[r2SCAN+rVV10] LiAlH4 (space group I41/a): V/N = 8.8 Å^3/atom; vs measured: LiAlH4 (P21/c): volume = 11.47 Å³/atom (diffraction)
[r2SCAN+rVV10] Ca6CuSb2 (space group P-62m): shear modulus μ = 25.4 GPa, Young modulus = 62.2 GPa, Poisson's ratio (μ) = 0.22, density = 3.37 g/cm3, bulk modulus B = 37.4 GPa, universal anisotropy index A^U = 0.08
[r2SCAN+rVV10] AuK₂Cs₃Sb₂ (space group #166): Au–Sb nearest-neighbor distance = 2.66 Å, K–Sb nearest-neighbor distance = 3.58 Å, Cs–Au nearest-neighbor distance = 3.66 Å, Cs–K nearest-neighbor distance = 3.83 Å
[DFT (r2SCAN)] Na2TcF7 (space group C2/c): energy above the convex hull = 0.0 meV/atom, cohesive energy per atom = 4.09 eV per atom, density = 3.57 g/cm3
[DFT (r2SCAN)] Pd₄TaZr (space group #65): E_form = -0.63 eV per atom
[r2SCAN+rVV10] Tl2TiI4Cl2 (space group C2/m): Ti–Cl nearest-neighbor distance = 2.28 Å, Ti–I nearest-neighbor distance = 2.78 Å, Tl–Cl nearest-neighbor distance = 3.35 Å
[DFT (r2SCAN)] ordered W₀.₁₂₅Mo₀.₈₇₅ (space group #166): density of states at the Fermi energy = 0.49 per eV per atom
[r2SCAN shifted to the HSE06 gap] Al₅Ga₄Cs₃ (space group #119): refractive index at 589 nm (E ⊥ c) = 4.45, refractive index at 589 nm for light polarized along c = 6.37
[r2SCAN+rVV10] UMnTl₂Te₄ (space group #10): V/N = 32.5 Å^3/atom
[r2SCAN+U] BaFeTeO6 (space group P312): ratio of bulk modulus to shear modulus = 2.37, P-wave velocity VP = 5.32 km s⁻¹, sound velocity vT (shear mode) = 2.77 km s⁻¹, average speed of sound = 3.10 km s⁻¹, T_Debye = 374 K, lower limit of lattice thermal conductivity = 1.0 W m⁻¹ K⁻¹
[r2SCAN+rVV10] Ba2H2Se (space group P-3m1): Ba–H nearest-neighbor distance = 2.70 Å, Ba–Se nearest-neighbor distance = 3.27 Å
[DFT (r2SCAN)] HfPt₂Ge (space group #63): ε1 at 633 nm = 15, imaginary permittivity ε″ at 633 nm = 20
[DFT (r2SCAN)] Sn₂Ni₂TaSc (space group #31): electron occupation of the 3d subshell per scandium atom = 1.9, occupied Sc 3d band centre relative to the VBM = -1.79 eV, electron occupation of the 5d subshell per tantalum atom = 4.0, occupied Ta 5d band centre relative to the VBM = -2.37 eV, electron occupation of the 3d subshell per nickel atom = 8.8, occupied Ni 3d band centre relative to the VBM = -2.30 eV
[DFT (r2SCAN)] Mg9In2Bi (space group P4/mmm): ⟨q_Bader⟩(Mg) = 1.09 e, ⟨q_Bader⟩(In) = -3.59 e, ⟨q_Bader⟩(Bi) = -2.62 e
[r2SCAN+rVV10] TlTaOBr4 (space group C2): EFG tensor eigenvalue Vzz for Tl = -2.98 ×10²¹ V/m², η of the EFG at Tl = 0.21, EFG tensor eigenvalue Vzz for Ta = -61.7 ×10²¹ V/m², η of the EFG at Ta = 0.06, unsigned quadrupole coupling constant (QCC) of Ta = 4733 MHz, highest-frequency Ta NQR line = 1014 MHz
[DFT (r2SCAN)] Ru₆Zr₂C (space group #225): reflectance dip wavelength = 500 nm, R_min at the reflectivity dip = 44 %